First-principles data

[DFT (LDA)] tetragonal ordered Al0.75In0.25N (I4/mmm, No. 139), +2.4% uniaxial strain along [001] (remark: doubtful): hole mass (harmonic mean over directions) = 0.453 m_e
[PET-OMat-S (machine-learned potential)] monoclinic ordered Cd0.25Zn0.75S0.25Te0.75 (Pm, No. 6), +2% biaxial strain in the (001) plane, other dimensions held: energy relative to the unstrained cell = 6.849 meV/atom, mean in-plane stress, positive in tension = 1.826 GPa
[WC] cubic perovskite PbSnO3, on the lattice of CaSnO3: calculated smallest direct gap = 2.953 eV; vs lab value: unstrained PbSnO3 (Fd-3m): band gap = 2.8 eV (powder, UV-vis diffuse reflectance)
[rigid-ion Morse (force field)] MgZn5O6 (P3m1), -3% uniaxial strain along [1-100]: energy relative to the unstrained cell = 3.253 meV/atom, uniaxial stress, positive in tension = -2.856 GPa
[PW91] hexagonal GeHfO4 (P-6m2, No. 187): volume = 26.0 Å³/atom; vs lab value: GeHfO4 (I41/a): volume = 10.34 Å³/atom (diffraction)
[DFT (LDA)] tetragonal BAlN2 (P-4m2, No. 115) (remark: doubtful): hole mass (harmonic mean over directions) = 0.721 m_e
[GFN1-xTB (tight binding)] tetragonal cobalt nickel silicide CoNiSi2 (P4/mmm, No. 123), -2.4% biaxial strain in the (100) plane: lowest optical phonon at the zone centre (negative if imaginary) = 56.45 cm⁻¹
[vdW-DF] WMo3S3Te5 (Pm), at 4 GPa: hole mass (harmonic mean over directions) = 1.580 m_e
[PET-MAD-S 1.6 (machine-learned potential)] cubic magnesium gallium carbide Mg3GaC (Pm-3m, No. 221): formation energy = 0.09 eV/atom
[HSE03] tetragonal LaSi2TaO8 (I-4m2, No. 119), at 7.5 GPa: calculated band gap = 4.49 eV
[PET-OMat-S (machine-learned potential)] tetragonal intermetallic MnPtCo2 (P4mm, No. 99): lowest optical phonon at the zone centre (negative if imaginary) = 66.17 cm⁻¹
[MACE-MPA-0 (machine-learned potential)] rhombohedral Hf2CN (R-3m, No. 166), +1% biaxial strain in the (0001) plane: energy relative to the unstrained cell = 4.220 meV/atom, mean in-plane stress, positive in tension = 5.509 GPa
[DFT-PBE] orthorhombic yttrium indium nitride YIn2N3 (Immm, No. 71), +1.6% biaxial strain in the (001) plane, other dimensions held: mean distance to the nearest neighbour = 2.366 Å, shortest distance from N to its first shell of neighbours = 2.348 Å, longest distance from N to its first shell of neighbours = 2.463 Å
[WC] trigonal NbSi4C3Ge2 (P3m1, No. 156), at 9 GPa: density of states within about 0.2 eV of the Fermi level = 0.354 states/eV per atom
[DFT-PBEsol] orthorhombic ordered Ge0.5Si0.5O2 (Cmmm, No. 65), +1.5% uniaxial strain along [100]: lowest optical phonon at the zone centre (negative if imaginary) = 186.0 cm⁻¹, mean electronic relative permittivity = 3.900
[DFT-r2SCAN] monoclinic scandium gallium indium nitride ScGa2In3N6 (C2/m, No. 12), +3% uniaxial strain along [001], other dimensions held: calculated band gap = 1.24 eV